First-principles data

formula  symmetry  system  method  cell volume per atom [Å^3/atom]  experimental value
orthorhombic BaAu2SiSe4  I222, no. 23  -  r2SCAN meta-GGA  27.8  -
alpha-Bi2SeO5  Aem2, no. 39  +4.5% biaxial strain parallel to (001)  SevenNet-l3i5+D3(BJ) (machine-learned potential)  17.0  unstrained Bi2SeO5 (Aem2): volume 15.91 Å³/atom (293 K, diffraction)